Simulation summary

With PET-OMat-S+D3(BJ) (machine-learned potential), we obtain for YScN2 (Pmmn) (-0.75% biaxial strain in the (001) plane) a lowest optical phonon at the zone centre (negative if imaginary) of 154.2 cm⁻¹. With PET-OMAD-S (machine-learned potential), we obtain for Mg4Se3O (Pm-3m) a volume of 18 Å³ per atom. With r²SCAN, we obtain for Ti3RhMnCo (No. 139) a net moment of 0.2 μB per atom. Calculations on WNiPd3 (No. 8) with rVV10 yield a density of states within about 0.4 eV of the Fermi level of 0.792 states/eV per atom. Calculations on SrFe2SiP (No. 107) (cell parameters taken from CaFe2SiP) with HSE06 yield a calculated band gap of 0.0 eV. Calculations on PdP2O6 (No. 53) (-1.5% strain applied along the [100] axis) with HSE06 yield a volume of 14 Å³ per atom. In experiments on unstrained PdP2O6 (Pmna), the volume is 13.41 Å³/atom (diffraction). With PBEsol, we obtain for TaMoSi (Cmcm) a calculated band gap of 0.0 eV. With r²SCAN, we obtain for CaCdO2 (No. 166) a mean electron mass of 0.31 electron masses. Calculations on CaO3 (Aea2) with PBEsol yield a hole mass (harmonic mean over directions) of 1.924 m_e, a shear modulus (Hill average) of 26.79 GPa, a Young's modulus (Hill average) of 72.17 GPa, a Poisson's ratio (Hill average) of 0.347 and a longitudinal speed of sound in a polycrystal of 6.118 km/s. With PET-OMAD-S (machine-learned potential), we obtain for TiSi3C4 (No. 156) (+0.8% strain applied along the [0001] axis) a mean lattice thermal conductivity at 300 K of 135.0 W/(m K), a lattice thermal conductivity across the c axis at 300 K of 172.7 W/(m K), a lattice thermal conductivity along the c axis at 300 K of 59.69 W/(m K) and a mean lattice thermal conductivity at 300 K with a single isotope of each element of 151.7 W/(m K). With HSE06, we obtain for La4Sc (No. 166) (at 2 GPa) a lowest optical phonon at the zone centre (negative if imaginary) of 29.53 cm⁻¹. With r²SCAN, we obtain for Ti2TaW3 (No. 65) a lowest optical phonon at the zone centre (negative if imaginary) of 84.84 cm⁻¹. With r2SCAN+SOC, we obtain for Ta2RuV2N5 (No. 156) an energy of formation of -0.8 eV per atom. With SevenNet-0 (machine-learned potential), we obtain for Sr3CaTe4 (No. 65) a highest zone-centre vibration of the computed cell of 145.4 cm⁻¹. Calculations on AgCuCdSiSe4 (No. 82) with PET-OMat-S (machine-learned potential) yield an energy of formation of -0.4 eV per atom. With HSE06, we obtain for EuSb2O4I (No. 123) (remark: doubtful) a calculated band gap of 1.4 eV. Calculations on LiPF6 (lithium hexafluorophosphate) (No. 225) with LDA yield an energy of formation of -3.0 eV per atom. Experimentally, LiPF6 (R-3) has a formation enthalpy of -2296 kJ/mol, or -2.975 eV/atom (298.15 K). With HSE12s, we obtain for Sn2S3 (C2/m) a calculated band gap of 0.0 eV. In experiments on Sn2S3 (Pnma), the band gap is 1.14 eV (powder, optical measurement). With r2SCAN+SOC, we obtain for TaNbW2Mo8 (P-1) a density of states within about 0.4 eV of the Fermi level of 0.471 states/eV per atom. Calculations on ZnV4GaC2 (No. 187) with PBEsol yield a density of states within about 0.2 eV of the Fermi level of 0.495 states/eV per atom, a shear modulus (Hill average) of 125.6 GPa, a Young's modulus (Hill average) of 306.4 GPa, an elastic constant C11 of 361.6 GPa, an elastic constant C12 of 85.64 GPa and an elastic constant C13 of 110.3 GPa. Calculations on Cs3RbPb4Br12 (No. 6) with r2SCAN+rVV10 (remark: doubtful: it includes the strain energy of another functional's geometry) yield an energy of mixing from CsPbBr3 and RbPbBr3 in the Pnma structure of 0.156 meV/atom. With r2SCAN+D3(BJ)-ATM, we obtain for SrCaMgTeO6 (Cm) an energy of formation of -2.6 eV per atom. Calculations on SnSb (R3m) (on the lattice of BiSb) with HSE06 (remark: without LO-TO splitting) yield a top optical phonon of 118 cm⁻¹. With HSE06+BSE, we obtain for Ba3SrNb2O9 (No. 164) (biaxially strained by -2.4% in the (0001) plane) a binding energy of the lowest direct exciton of 0.703 eV, an energy of the lowest bright exciton of 4.028 eV and a refractive index at 589 nm with excitons of 2.199. Calculations on SrPbN2 (No. 122) with PBEsol (remark: without LO-TO splitting) yield a top optical phonon of 543 cm⁻¹. With r²SCAN, we obtain for CaLa2Ru (No. 166) a density of 4.819 g/cm³, a mean distance to the nearest neighbour of 3.142 Å, a lattice constant a of 4.109 Å, a lattice constant c of 29.61 Å and a mean distance from the Ru site to its 6 nearest neighbours of 2.820 Å. With r²SCAN, we obtain for ZrCdCu (P-6m2) a density of 8.269 g/cm³, a mean distance to the nearest neighbour of 2.746 Å, a lattice constant a of 4.615 Å, a lattice constant c of 2.909 Å and a mean distance from the Cd site to its 11 nearest neighbours of 2.911 Å. Calculations on FrInO2 (I-42d) (-1% uniaxial strain along [100]) with r²SCAN yield a lowest optical phonon at the zone centre (negative if imaginary) of 57.05 cm⁻¹, a mean electronic relative permittivity of 3.717 and a long-wavelength refractive index (mean over directions) of 1.928. With HSE06, we obtain for BaAg2SnS2Se2 (C2) (-1% biaxial strain in the (001) plane) (remark: without LO-TO splitting) a top optical phonon of 346 cm⁻¹. Calculations on CsTlIn2I4 (No. 10) with HSE06 yield a calculated smallest direct gap of 2.755 eV. Calculations on ScPt2Al (No. 194) with r²SCAN yield a density of states within about 0.2 eV of the Fermi level of 0.591 states/eV per atom. Calculations on CaAg2Sn (No. 123) with PBEsol (remark: without LO-TO splitting) yield a top optical phonon of 209 cm⁻¹.